Computed values

Calculations on Heusler Ni2MnGe with PBE yield a magnetic moment of 0.99 μB per atom. With PBE+U, we obtain for Rb2FeGe2O6 (space group C2221) a magnetic moment of 0.36 μB per atom. Calculations on Li2MgFeF7 (space group Ima2) with r²SCAN yield a magnetic moment of 0.46 μB per atom. With PBE+U, we obtain for MnMg6LiO8 (space group P4/mmm) a magnetic moment of 0.25 μB per atom. Calculations on barium manganese trioxide (space group P63mc) ((0001)-plane biaxial strain: +0.75%) with PBEsol yield a magnetic moment of 0.60 μB per atom. In experiments on MnSb (P63/mmc) at ambient pressure, the net moment is 1.8 μB/atom. Calculations on manganese monoantimonide (space group P63/mmc) (pressure: 7.5 GPa) with PBEsol yield a magnetic moment of 1.15 μB per atom. With PBE+rVV10L, we obtain for CoMn (space group P4/mmm) (in the MnPd lattice) a magnetic moment of 0.56 μB per atom. Calculations on Fe2CoNi (space group Pmm2) with LDA yield a magnetic moment of 1.81 μB per atom.